First-principles data

When K2VBr6 (space group C2/m) is calculated with HISS, the calculated electronic band gap is 2.39 eV. We ran HSE06 on a (101) thin film of Nb8Ru (about 9 Å thick ({310} on the underlying cubic axes), with Hf for the outermost Nb) and found that its calculated electronic band gap is 0.00 eV. We ran GGA-PBEsol on the Ba2HfSe4(100) surface (space group I4/mmm) (7.7 Å film) and found that its calculated electronic band gap is 0.82 eV. We ran GGA-PBEsol on ZnCdHgS3 (space group Cc) and found that its calculated electronic band gap is 0.77 eV. We ran r2SCAN+D3(BJ)-ATM on Y4AgZn (space group P4/mmm) and found that its calculated electronic band gap is 0.00 eV. We ran HSEsol on a sheet of Zr2TiS3Se3 (space group Cm) (1 layer) and found that its calculated electronic band gap is 0.91 eV. When Cu2ZnPbSe4 (space group Fmm2) is calculated with GGA-PBEsol, the calculated electronic band gap is 0.00 eV. We ran HISS on RbKNaSb (space group P-3m1) and found that its calculated electronic band gap is 1.10 eV. When the LaZnAsN(11-20) surface (space group P63mc) (6.0 Å film) is calculated with HSE06, the calculated electronic band gap is 0.00 eV. We ran r²SCAN on Mg6In8Ga (space group R-3) and found that its calculated electronic band gap is 0.00 eV. When the (10-10) surface of Sc4AgIn2Ga (space group R-3m) (7.0 Å film) is calculated with GGA-PBEsol, the calculated electronic band gap is 0.00 eV. We ran M05-2X on Cr2Cu2SbS6 (space group C2/m) and found that its calculated electronic band gap is 2.32 eV. We ran r²SCAN on Mg4RhAu (space group P2/m) and found that its calculated electronic band gap is 0.00 eV. When the (001) surface of LiO (space group Pnma) (9.2 Å film) is calculated with HISS, the calculated electronic band gap is 4.76 eV. As measured, bulk LiO (P63/mmc) has an optical gap of 3.0 eV (powder, 295 K, UV/Vis diffuse reflectance). We ran LDA on the Mo2RuTe4(100) surface (space group P-1) (13.8 Å film) and found that its calculated electronic band gap is 0.23 eV. We ran HSE06 on InAu3Sn3 (space group R-3) and found that its calculated electronic band gap is 0.00 eV.